With DFT (r2SCAN), we obtain for CsGeSbBr6 (P312) (remark: without LO-TO splitting) an ω_max(Γ) of 189 cm-1.
Calculations on AgC2Na (P4/mmm) with MACE-MPA-0 (machine-learned potential) yield an elastic tensor component C44 of 5.42 GPa and a Poisson's ratio (Hill) of 0.292.
With PBEsol0, we obtain for tetragonal strontium carbide (I4/mmm) (+2.4% biaxial strain in the (110) plane) a calculated band-gap energy of 3.67 eV.
With DFT (r2SCAN), we obtain for As2La3N (Immm) a D(E) averaged from about 0.2 eV below to about 0.2 eV above EF of 0.077 states/eV per atom.
With r²SCAN+SOC, we obtain for AgGa4Ru2 (I4/mmm) an E_form of -0.14 eV atom⁻¹.
With DFT (r2SCAN), we obtain for Ag2Fe2SeTe3 (C2) (remark: not the ground state) a D(E) averaged from about 0.2 eV below to about 0.2 eV above EF of 0.596 states/eV per atom, a near-EF spin polarization of -8.44 % and a largest on-site spin moment of 3.559 Bohr magnetons.
Calculations on B2Ba3O12Ti3 (P-62m) with DFT (r2SCAN) (remark: without LO-TO splitting) yield an ω_max(Γ) of 1327 cm-1.
Calculations on BInPSb (R3m) (-1% uniaxial strain along [0001]) with MACE-MPA-0+D3(BJ) (machine-learned potential) yield a volume per atom of 21.5 Å^3/atom.
Calculations on GaOSe2Y (P4/nmm) with AM05 yield a volume per atom of 19.1 Å^3/atom.
Calculations on indium arsenate (I4_1/a) (on the lattice of BiAsO4) with hybrid DFT (HSE06) yield a mean nearest-neighbour distance of 1.827 angstrom and an average In-site bond length (8 nearest neighbors) of 2.439 angstrom.
With N12, we obtain for NbSe6Sn3Ta2 (P-62m) (remark: doubtful) a mixing energy relative to TaSnSe2 and NbSnSe2 in the P-6m2 structure of -0.754 meV per atom.
Experimentally, unstrained SrCl2 (Fm-3m) has a volume of 28.23 Å³/atom (diffraction). Calculations on cubic strontium chloride (-0.8% uniaxial strain along [110]) with MACE-MPA-0+D3(BJ) (machine-learned potential) yield a volume per atom of 28.0 Å^3/atom.
With DFT (PBEsol), we obtain for ZnSnSSe (P2/m) a bulk modulus of 70 GPa.
With hybrid DFT (HSE06), we obtain for ordered Sc0.5Al0.5N (P4/nmm) a volume per atom of 10.0 Å^3/atom.
Measurements on LuVO4 (I41/amd) find a band gap of 3.8 eV (single crystal). Calculations on scheelite-type lutetium orthovanadate (I4_1/a) with SCAN0 yield a calculated band-gap energy of 5.33 eV.
With hybrid DFT (HSE06), we obtain for Ag2GaSc (P4/mmm) a volume per atom of 18.9 Å^3/atom.
With PET-OMat-S (machine-learned potential), we obtain for Ag2SrY (Fm-3m) a lowest q = 0 optical phonon frequency ν_opt (minus sign if imaginary) of 52.38 cm-1.
Calculations on AlGa2Sb3 (I-4m2) (+3.6% uniaxial strain along [100]) with DFT (r2SCAN) yield an E_strain of 9.494 meV per atom and a uniaxial stress (tension positive) of 2.871 GPa.
Calculations on ClHNa2O (P4mm) with HSE06+D3(BJ) yield an E_form of -1.69 eV atom⁻¹.
Measurements on Sb2SeTe2 (rhombohedral tetradymite-type, R-3m) at ambient pressure find a highest zone-centre phonon of 168 cm⁻¹ (300 K, polarised micro-Raman). With PBEsol+D3(BJ)-ATM, we obtain for tetradymite-type Sb2SeTe2 (R-3m) (at 3 GPa) (remark: without LO-TO splitting) an ω_max(Γ) of 188 cm-1.
Calculations on ordered AgIn0.5Ga0.5 (P4/mmm) with SG4 yield a D(E) averaged from about 0.2 eV below to about 0.2 eV above EF of 0.334 states/eV per atom, an elastic tensor component C11 of 107.5 GPa, an elastic tensor component C12 of 72.04 GPa, an elastic tensor component C13 of 72.67 GPa, an elastic tensor component C33 of 105.9 GPa and an elastic tensor component C44 of -2.20 GPa.
Calculations on Cu6InRh3Sn2 (C2/m) (+1.5% shear strain between [010] and [100]) with DFT (PBEsol) yield a D(E) averaged from about 0.4 eV below to about 0.4 eV above EF of 0.367 states/eV per atom, an E_strain of 0.725 meV per atom and a shear stress τ of 1.105 GPa.
Calculations on chalcopyrite Ga0.5Al0.5P (+1.5% biaxial strain in the (001) plane) with PBEsol on HSE06 bands+SOC yield a mean mobility of electrons over crystal directions at 300 K of 436.2 cm² V⁻¹ s⁻¹, a μn (∥ strain plane, avg., 300 K) of 582.0 cm² V⁻¹ s⁻¹, an electron drift mobility at 300 K, perpendicular to the strain plane of 144.6 cm² V⁻¹ s⁻¹, a direction-averaged hole drift mobility at 300 K of 292.7 cm² V⁻¹ s⁻¹, a mean mobility of holes parallel to the strained plane at 300 K of 253.8 cm² V⁻¹ s⁻¹ and a hole mobility μh normal to the plane of strain at 300 K of 370.6 cm² V⁻¹ s⁻¹.
With optB86b-vdW, we obtain for HfPd4TiZr6 (I4mm) (remark: doubtful: it includes the strain energy of another functional's geometry) an E_form of -0.49 eV atom⁻¹.
Calculations on GeSbScTe4 (R3m) (+1.5% biaxial strain in the (0001) plane) with hybrid DFT (HSE06) yield a calculated band-gap energy of 0.35 eV.
With DFT (PBEsol), we obtain for Co2NbSi2Ta (P-4m2) (-1.5% biaxial strain in the (001) plane) an E_strain of 8.537 meV per atom and a mean in-plane stress (negative in compression) of -6.403 GPa.
With PET-OMat-S (machine-learned potential), we obtain for AsNb2Sb3Ta2 (Pmm2) a bulk modulus of 139 GPa.
With DFT (r2SCAN), we obtain for AlHfIrRu (F-43m) an E_form of -1.08 eV atom⁻¹.
With r²SCAN+D3(BJ), we obtain for BrINbS2 (P-1) (on the lattice of NbSe2IBr) a mean nearest-neighbour distance of 2.448 angstrom and a mean radius of the first coordination shell around the sulfur site of 2.017 angstrom.
Calculations on Ag2Au2BaMg4Sr (Amm2) with DFT (r2SCAN) yield a calculated band-gap energy of 0.00 eV.
With DFT-LDA, we obtain for AsBaBrMg (P4/nmm) (remark: doubtful) a mean high-frequency relative permittivity of 7.422 and an isotropically averaged refractive index n(λ → ∞) of 2.724.
With DFT (r2SCAN), we obtain for Au3NbTe4 (P-43m) (-1% biaxial strain in the (110) plane) a low-frequency dielectric constant of 10.8.